First-principles data

Pd(IO3)2 (Pbca), on the r2SCAN+rVV10 structure by B3LYP → theoretical least direct gap 3.31 eV
alpha-MnS (Fm-3m) by r2SCANh → theoretical least direct gap 3.29 eV
In2 Li2 Se6 Si1 (Cc) by optB88-vdW → volume 25.7 Å³ per atom [expt.: volume = 25.07 Å³/atom (296 K, diffraction)]
B6 Eu1 (Pm-3m) by HSE06+D3 → elastic constant C33 471 GPa, elastic constant C44 77.3 GPa, elastic constant C66 77.3 GPa [expt.: C44 = 60 GPa (single crystal, 200 K, ultrasonic)]
ZnTa2O6 (P42/mnm) by r2SCAN, corrected for spin-orbit coupling → energy of formation -2.78 eV per atom
fluorapatite (Ca5(PO4)3F) by r2SCAN+D4 → volume 12.3 Å³ per atom [expt.: volume = 12.47 Å³/atom (diffraction)]
hexagonal perovskite Ba3MgSb2O9 by HSE06+D3 → theoretical band gap 5.20 eV
cubic Na2MoO4 by r2SCAN+rVV10 → cohesive energy 5.07 eV per atom
Mg3(BO3)2 (Pnnm) by r2SCANh (remark: of the electrons alone, at long wavelengths) → refractive index 1.64, birefringence 0.0183 [expt.: refractive index = 1.67 (single crystal, at 589 nm, greatest principal value)]
A15 Nb3Ge (Pm-3n) by SCAN → lattice constant a 5.132 Å [expt.: a = 5.168 Å (diffraction)]
CaCu5-type LaNi5 by optB86b-vdW → bulk modulus 146 GPa [expt.: bulk modulus = 126.8 GPa (single crystal)]
tetragonal SrMoO4 by DFT-HSE06 → lattice constant a 5.421 Å, lattice constant c 12.056 Å [expt.: a = 5.383 Å (powder X-ray diffraction)]
FeAl2O4 (Fd-3m) by DFT-PBEsol → energy of formation -2.43 eV per atom [expt.: formation enthalpy = -470 kcal/mol (298 K)]
rocksalt LiBr (Fm-3m) by DFT-HSE06 → electronic permittivity 3.24 [expt.: electronic permittivity = 3.16]
Heusler Pd2HfGa by r2SCAN+rVV10 → net moment 0.00 μB per atom
FeSi-type CoSi by r2SCANh → isotropic shear modulus 141 GPa, isotropic Young's modulus 358 GPa, isotropic Poisson's ratio 0.271, elastic constant C11 443 GPa, elastic constant C12 169 GPa, elastic constant C13 169 GPa [expt.: C11 = 345.3 GPa (single crystal, 300 K), C12 = 131.3 GPa (single crystal, 300 K)]